- hexagonal germania, oxygen divacancy (V_O–V_O), most stable configuration of each charge state: DD-r²SCAN (remark: not checked against measurements) relaxation volume (charge 0) -17.2 Å³, slope of the formation energy with tensile biaxial strain in the (001) plane (charge 0) 44 meV/%, slope of the formation energy with tensile strain under uniaxial stress along [100] (charge 0, minimum over orientations) 1 meV/%, slope of the formation energy with tensile strain under uniaxial stress along [100] (charge 0, maximum over orientations) 25 meV/%
- Ga₀.₇₅Sc₀.₂₅N in the NaCl (B1) structure containing 12.5% indium on the metal sites, zero external stress, random alloy modelled by one Ga₃₀Sc₁₂In₆N₄₈ SQS: PBEsol (remark: the same calculation in HSE06 missed its lab check) calculated band gap (counting any defect levels) 1.3 eV
- 4H-silicon carbide, vacancy-nitrogen pair (V_Si–N_C), 4H polytype, charge -1, spin 1, on the hexagonal site of C and the quasi-cubic site of Si, about Cs symmetry, nucleus: Si with 4 C at 1.82 to 1.90 Å, 1.82 Å from the atom with the most spin, mean of 2 alike, the lower in isotropic coupling's size of 2 such: HSE06 net spin on the atom (in its Voronoi cell) 0.001 electrons, net s spin on the atom (in its PAW sphere) -0.003 electrons, net p spin on the atom (in its PAW sphere) -0.007 electrons, net d spin on the atom (in its PAW sphere) 0.007 electrons
- low quartz (silicon dioxide), phosphorus substituting for silicon (P_Si), charge +1, C2 symmetry, atom: the defect's P, with 4 O as neighbours: r2SCAN on-site force constant (stiffest axis, with all other atoms held) 69.3 eV/Å², on-site force constant (middle axis, with all other atoms held) 65.7 eV/Å², on-site force constant (softest axis, with all other atoms held) 64.2 eV/Å²
- bare Ge(100), with buckled dimers (p(2×2)), surface Ge atom (bonded to 3 Ge, and to F of the adsorbate; 0.5 Å below the adsorbate-free surface's top heavy atom) beside reacted NF3 (split into F2N (on Ge) and F (on Ge)), coverage 0.78 per nm²: r²SCAN on r²SCAN+rVV10 geometries (remark: other products may be lower) Bader charge of Ge (ground state) 0.68 e, Bader charge of Ge (with the core hole, counting its charge) 0.46 e
- gamma′-trinickel aluminide: RPBE//rev-vdW-DF2 (remark: only collinear orders in a small cell were searched) net magnetic moment per formula unit 0.76 μB, largest atomic moment 0.26 μB [measured: ordered moment = 0.075 μB (cubic Cu3Au type (L1_2), for Ni, magnetisation)]
- amorphous MoO₃ slab with a surface OH density of 4.1 per nm², modeling the native oxide on molybdenum, reaction O-H* + Mo(cht)(CO)3 → O-Mo(CO)3(cht·H)* (Mo(cht)(CO)3 = tricarbonyl(cycloheptatriene)molybdenum), 1.46 nm² periodic slab, gas held at 10 Pa: transition-state theory on optB88-vdW//r²SCAN+rVV10 (remark: r2SCAN+rVV10 missed its lab check on sticking probabilities; an electron probably moves on adsorption; its electronic state is in doubt; one patch of a glass that a learned potential made; with estimated vibrations) log10 of the net rate per site in s⁻¹, ignoring competing reactions (150 °C) -12.2, log10 of the net rate per site in s⁻¹, ignoring competing reactions (250 °C) -9.7, log10 of the net rate per site in s⁻¹, ignoring competing reactions (350 °C) -8.5, log10 of the net rate per site in s⁻¹, ignoring competing reactions (450 °C) -7.6
- alpha-aluminum oxide (space group R3̄c), hydrogen-fluorine pair (Hᵢ–F_O), charge state -2: r2SCAN (remark: leaves out electrons in basins with no nucleus) Bader charge of O (one atom 3.5 Å from the defect's centre) -1.68 e, Bader charge of O (one atom 3.8 Å from the defect's centre) -1.65 e
- V_O + S near the interface of a-HfO₂ on a-In₂O₃, 0.6 angstroms inside the In₂O₃ (amorphous) from interface 1: HISS (remark: one site in one model; the glass itself may hold the carrier; includes a wider rearrangement of the stack; the same calculation in HSE06 missed its lab check) transition level above valence band of amorphous In2O3 (+2/0) 2.44 eV
- iridium (Ir) (space group Fm3̄m), freestanding (100) thin film (t = 1.16 nm), 6 atomic planes, ordered array of 6.7 F adatoms per nm² on the upper surface, at 300 K, current flow in the [011] direction, resolved by projecting onto atom-centered spheres: r2SCAN share of the ballistic conductance (layer 6 from the top) 19.4 %
- an isolated pair of neutral B and Sc atoms, lowest electronic state found, relative to the separate atoms: scalar-relativistic CCSD(T) (remark: not checked against measurements) interaction energy (0.35 Å apart) 715.2 eV, interaction energy (0.4 Å apart) 513.5 eV, interaction energy (0.45 Å apart) 381.8 eV, interaction energy (0.5 Å apart) 291.7 eV, interaction energy (0.6 Å apart) 176.4 eV, interaction energy (0.7 Å apart) 105.0 eV
- reaction H₂O₂ + Si(OH)₂(SiH₃)₂ → H₂O + Si(OH)₂(SiH₃)(OSiH₃) in aqueous solution, 1 M undissociated species in pure water, implicit solvent only: LC-ωPBE-D3(BJ)/SMD//B3LYP-D4 (remark: checked against only a few measurements) Gibbs energy of reaction at 25 °C -534.3 kJ/mol